| formula | symmetry | case | theory | calculated Eg^dir [eV] | experiment |
|---|---|---|---|---|---|
| orthorhombic GeSiO3 | Amm2 | - | PBEsol | 2.583 | - |
| rhombohedral Sc2GeSnO6 | R3 | - | PBE | 2.203 | - |
| γ-GaSe | - | under biaxial strain of +3% in the (0001) plane, other dimensions fixed | HSEsol | 0.915 | unstrained GaSe (R3m): band gap = 2.0 eV |
| BaSrZr2O6 | Pmm2 | +2.4% uniaxial strain along [001] | HSE06@PBE | 5.650 | - |
| tetragonal ZrHfO4 | P-4m2 | under uniaxial strain of +2% in the [110] direction | PBEsol | 4.132 | - |
| HgBr | I4/mmm | on the lattice of HgI | r2SCAN+D3(BJ) | 2.985 | - |
| tetragonal TiCaO3 perovskite | - | under uniaxial strain of -3% in the [110] direction | HSE06 | 3.711 | unstrained TiCaO3 (orthorhombic perovskite, Pnma): smallest direct gap = 3.5 eV (Gamma-Gamma, approximate) |
| monoclinic In4CdZnSe8 | C2 | - | PBEsol+D3(BJ) | 0.902 | - |